When V2HfTa2C5 in No. 44 is calculated with MACE-MPA-0 (machine-learned potential), the volume is 10.6 Å³ per atom. When Zr2SnSiO8 in No. 2 is calculated with DFT (r2SCAN), the volume is 11.3 Å³ per atom. When MnFeCo5Pd in No. 123 is calculated with DFT-PBEsol, the volume is 11.0 Å³ per atom. We ran DFT-PBEsol on MoWMn2Co4P4 in Pm and found that its volume is 11.4 Å³ per atom. When In2NP in No. 156 is calculated with PET-OMat-S (machine-learned potential), the volume is 21.0 Å³ per atom. When Ag2Ti2SiGe in No. 31 is calculated with PET-OMat-S (machine-learned potential), the volume is 16.5 Å³ per atom. When lautite (CuAsS) in No. 62 is calculated with revPBE+D3(BJ), the volume is 18.7 Å³ per atom. In experiments on it, the volume is 19.37 Å³/atom (diffraction). When Li12Cl9IBr2 in No. 12 is calculated with MACE-MPA-0 (machine-learned potential), the volume is 18.7 Å³ per atom.